crystal & symmetry & system & method & remark & result & experiment \\
\hline
Sr2ZrPbO6 & C2/m & - & SevenNet-0 (machine-learned potential) & - & softest optical mode frequency at q = 0 (negative if unstable) 47.42 1/cm & - \\
rhombohedral SrZnC₂O₆ & R-3 & - & PBEsol+D3 & - & theoretical minimum vertical band gap 4.839 eV & - \\
hexagonal SrHSeBr & P6₃mc & - & PBEsol & - & elastic modulus C13 15.07 GPa; elastic modulus C33 21.21 GPa; elastic modulus C44 11.83 GPa; νH 0.418 & - \\
tetragonal ScCo₂Sn & P4/mmm & P4/mmm-type order, 67% pairs of dissimilar atoms & HSE06 & - & theoretical energy band gap 0.00 eV & - \\
tetragonal Sc₅Pt₄Zn & P4/mmm & - & r2SCAN & - & volume 17.9 Å³ per atom & - \\
cubic TiFeCoGa & F-43m & - & MACE-MPA-0 (machine-learned potential) & - & bulk modulus 183 GPa & - \\
ZrO2 & P42/nmc & - & r2SCAN & doubtful: it includes the strain energy of another functional's geometry & ΔHf -3.74 eV per atom & ZrO2 (phase not stated): formation enthalpy -3.732 eV/atom (298 K) \\
KYbS2 & P63/mmc & - & SCAN+rVV10 & - & volume 24.3 Å³ per atom & KYbS2 (R-3m): volume 24.70 Å³/atom (301 K, diffraction) \\
GaBN2 & P-6m2 & at 4 GPa & HSE06+D3 & - & theoretical energy band gap 2.21 eV & - \\
C14H16N2S6 & P-1 & at 4 GPa & rVV10 & doubtful: the cell isn't fully relaxed & mh* (harmonic average over directions) 1.322 m_0 & - \\
trigonal LiHf₂Cl₆ & P-31m & - & HISS & - & volume 21.6 Å³ per atom & - \\
tetragonal LaRhPtSi₂ & P4/nmm & - & PBEsol & - & elastic modulus C33 230.0 GPa; elastic modulus C44 84.10 GPa; νH 0.298; aggregate compressional wave velocity VP 5.257 km s⁻¹; isotropic aggregate VS 2.822 km s⁻¹; Debye characteristic temperature from elastic data 361.4 K & - \\